Formula; Space group; Case; lab value; Theory; Remark; Result
Ag3NbS3Se; R3m; -; -; DFT-PBEsol; -; volume 26.5 Å³ per atom
PtTiNb2S8; P3m1; -; -; rVV10; without LO-TO splitting; top optical phonon 374 cm⁻¹
HfNbAg; P4/nmm; -; -; BLYP; -; density of states within about 0.2 eV of the Fermi level 0.845 states/eV per atom
Rb2TlRhF6; Fm-3m; -; -; DFT-HSE06; -; "density 5.075 g/cm³; mean distance to the nearest neighbour 2.299 Å; lattice constant a 9.186 Å; mean distance from the Tl site to its 6 nearest neighbours 2.615 Å"
MgTiRuIr; F-43m; +2% (111) biaxial strain; -; PET-MAD-S 1.6 (machine-learned potential); -; volume 14.8 Å³ per atom
LaLuPt2; Amm2; -; -; optB86b-vdW; -; "density of states within about 0.2 eV of the Fermi level 0.604 states/eV per atom; mean Fermi velocity 4.851 10⁵ m/s"
strontium lutetium oxide; Fd-3m; using the CaLu2O4 cell parameters; -; DD-RSH-CAM; -; computed smallest direct gap 7.121 eV
TaNi5Al4; P4/mmm; -; -; PET-OMat-S (machine-learned potential); -; volume 12.5 Å³ per atom
ordered Mg0.6Zn0.2Cd0.2; Imm2; under an applied pressure of 1 GPa; -; DFT-r2SCAN; -; "longest distance from Mg to its first shell of neighbours 3.345 Å; change in volume -1.966 %"
TiNbGaC; P-3m1; -; -; SCAN+rVV10; -; volume 13.9 Å³ per atom
Cs3BS2O; Pm; -; -; DFT-r2SCAN; -; mean electron mass 0.73 electron masses
Cs2CaCd2Se4; C2/m; -2% (010) biaxial strain; -; DFT-r2SCAN; -; "lowest optical phonon at the zone centre (negative if imaginary) 45.25 cm⁻¹; mean electronic relative permittivity 4.782; long-wavelength refractive index (mean over directions) 2.187"
InGa2Al3P6; P3m1; -; -; DFT-PBEsol; -; "hole mass (harmonic mean over directions) 0.363 m_e; shear modulus (Hill average) 43.35 GPa; Young's modulus (Hill average) 110.6 GPa; elastic constant C11 144.7 GPa; elastic constant C12 55.52 GPa"
Sr3ZnN2O; P4/mmm; using the Ba3ZnN2O cell parameters; -; r²SCANh; -; computed smallest direct gap 1.512 eV
CrFe4Ni; F-43m; -; -; DFT-r2SCAN; -; energy of formation 0.37 eV per atom
ordered MoSi0.5Ge1.5; Amm2; -; -; DFT-PBEsol; -; "density of states within about 0.2 eV of the Fermi level 0.174 states/eV per atom; shear modulus (Hill average) 157.2 GPa; Young's modulus (Hill average) 369.3 GPa; Drude plasma energy (mean over directions) 2.242 eV; resistivity times mean free path, ρλ (mean over directions) 54.04 10⁻¹⁶ Ω m²; Poisson's ratio (Hill average) 0.175"
ScMnAsO; P4/nmm; +1% biaxial strain in the (001) plane; -; DFT-PBEsol; -; lowest optical phonon at the zone centre (negative if imaginary) 75.72 cm⁻¹
MoAl; Fd-3m; -; -; SevenNet-0 (machine-learned potential); -; lowest optical phonon at the zone centre (negative if imaginary) 56.68 cm⁻¹
ordered In0.5Ga0.5N; R3m; -; In0.5Ga0.5N (alloy, wurtzite, P63mc): band gap 1.75 eV (film, 295 K, optical absorption); DFT-HSE06; -; computed smallest direct gap 1.185 eV
27R-SiC; R3m; -0.8% biaxial strain in the (0001) plane; unstrained SiC (27-layer polytype, R3m): volume 10.34 Å³/atom (diffraction); GFN1-xTB (tight binding); -; volume 11.1 Å³ per atom
CsLaTi2O6; C2/m; -; -; DFT-PBEsol; -; volume 17.2 Å³ per atom
C3BrN; P21/m; at 1 GPa; -; rVV10; -; computed smallest direct gap 3.200 eV
IrPt2Zn; P4/mmm; -; -; DFT-PBEsol; -; "density of states within about 0.2 eV of the Fermi level 0.773 states/eV per atom; mean Fermi velocity 4.468 10⁵ m/s; shear modulus (Hill average) 95.03 GPa; Young's modulus (Hill average) 254.6 GPa; elastic constant C11 330.5 GPa; elastic constant C12 249.3 GPa"
Au8Sn; I4/mmm; -; -; PET-OMat-S (machine-learned potential); -; volume 18.6 Å³ per atom
PbHg2MgTe4; I-4; -; -; DFT-PBEsol; -; "hole mass (harmonic mean over directions) 0.750 m_e; shear modulus (Hill average) 3.07 GPa; Young's modulus (Hill average) 8.96 GPa; elastic constant C11 42.71 GPa; elastic constant C12 32.07 GPa"
Cs2PdPt2Se4; Fmmm; -; -; MACE-MPA-0 (machine-learned potential); -; "shear modulus (Hill average) 5.86 GPa; Young's modulus (Hill average) 15.86 GPa; highest zone-centre vibration of the computed cell 229.8 cm⁻¹; energy of mixing from Cs2Pt3Se4 and Cs2Pd3Se4 in the Fmmm structure -10.19 meV/atom; Poisson's ratio (Hill average) 0.353; longitudinal speed of sound in a polycrystal 2.000 km/s"
BaBi; P-6m2; -; -; DFT (LDA); -; volume 42.6 Å³ per atom
PtAu2Al; I-4m2; -; -; DFT (LDA); -; "density of states within about 0.2 eV of the Fermi level 0.293 states/eV per atom; mean Fermi velocity 8.897 10⁵ m/s"
β-magnesium pyrovanadate; -; +0.8% uniaxial strain parallel to [100]; -; DFT-PBEsol; without LO-TO splitting; top optical phonon 1019 cm⁻¹
Mg3Zn3S2Se2Te2; P1; -; -; r²SCAN+D4; -; volume 25.0 Å³ per atom
ScCuSi; P6_3/mmc; +1.6% (0001) biaxial strain; -; DFT-PBEsol; -; volume 15.7 Å³ per atom
Mg4IrCu; I422; under an applied pressure of 2.5 GPa; -; DFT-PBEsol; without LO-TO splitting; top optical phonon 314 cm⁻¹